DFT results

Within PBEsol+D3(BJ), a neutral Si vacancy in orthorhombic SiSe₂ (Se-rich chemical potentials, 36 atoms per supercell, biaxial ε∥ = +1.5% in (100)) (remark: doubtful: it includes the strain energy of another functional's geometry) is found to have a defect formation enthalpy ΔHf of 2.54 eV.
InI [Cmcm] was studied in SCAN (remark: doubtful: it includes the strain energy of another functional's geometry), where its enthalpy of formation equals -0.62 eV atom⁻¹. Experimentally, it has a formation enthalpy of -116 kJ/mol (298 K).
Ge substituting for C (next to 1 C) in Si3C5 [P-43m] (1 in 40) was studied in HSE06@PBE, where its calculated width of the largest electronic gap close to EF equals 1.562 eV and its calculated energy gap between occupied and unoccupied states equals 1.562 eV.
A sheet of MoSSe [P63mc] (2 layers) was studied in DFT-r2SCAN (remark: doubtful), where its IP equals 6.05 eV.
the dhcp Co (0001) surface (slab thickness = 6.0 Å) was studied in DFT-PBEsol, where its work function equals 5.13 eV. Measurements on Co (hcp, P63/mmc) find a work function of 5.1 eV ((0001) face, 300 K, photoemission).
Vanadium at a substitutional site (11-fold site) in Ti [P6/mmm] (1 in every 36 substituted) was studied in rev-vdW-DF2 (remark: doubtful: it includes the strain energy of another functional's geometry), where its substitution energy E_sub equals 0.33 eV.
Within DFT-PBEsol, I incorporated on the S sublattice (6-fold site) in a sheet of Sb₂S₃ (biaxial strain ε∥ = -0.5%, I doping level 8.33%) is found to have a thickness between the outermost atoms of 7.334 Å, an average nearest-neighbor distance at the 6-coordinate dopant site of 3.153 Å and a ΔA_atom/A_atom of 0.000 %.
A neutral Mo antisite on the Nb site in MoNbN₂ [P-6m2] (supercell size: 48 atoms, reference: pure elements) was studied in DFT-PBEsol, where its defect formation enthalpy ΔHf equals 1.67 eV.
the S (0 0 1) surface [Cmmm] (slab thickness = 10.3 Å) was studied in PBE+D3(BJ), where its density of states N(E) averaged over approximately EF ± 0.2 eV equals 0.452 states/eV per atom.
Within DFT-PBEsol, Pt at a substitutional site in Pd (1 in every 27 substituted) is found to have a lattice constant a of 3.876 Å, an average nearest-neighbor distance at the 12-coordinate dopant site of 2.742 Å and a change in average atomic volume of 0.096 %.
Within DFT-PBEsol, a (001) thin film of ZrSiO₄ (slab thickness of about 13 Å) is found to have an IP of 7.45 eV.
the CdSb-type ZnSb (0 1 0) surface (slab thickness = 7.8 Å) was studied in DFT-PBE, where its conduction band minimum below the vacuum level equals 4.34 eV.
Within DFT-PBE, neutral interstitial S in ordered CdS₀.₇₅Se₀.₂₅ [P3m1] (supercell size: 32 atoms, reference: pure elements) is found to have a defect formation enthalpy ΔHf of 1.54 eV.
Within MACE-MPA-0 (machine-learned potential), α-cristobalite SiO₂ is found to have an atomic volume of 15.5 Å^3/atom. When it is measured, the volume is 14.11 Å³/atom (10 K, diffraction).
ScCuSi [P-62m] was studied in DFT (LDA), where its density of states N(E) averaged over approximately EF ± 0.4 eV equals 0.252 states/eV per atom.
Sn3SiO8 [P2] was studied in rigid-ion Morse (force field), where its bulk modulus K equals 215 GPa.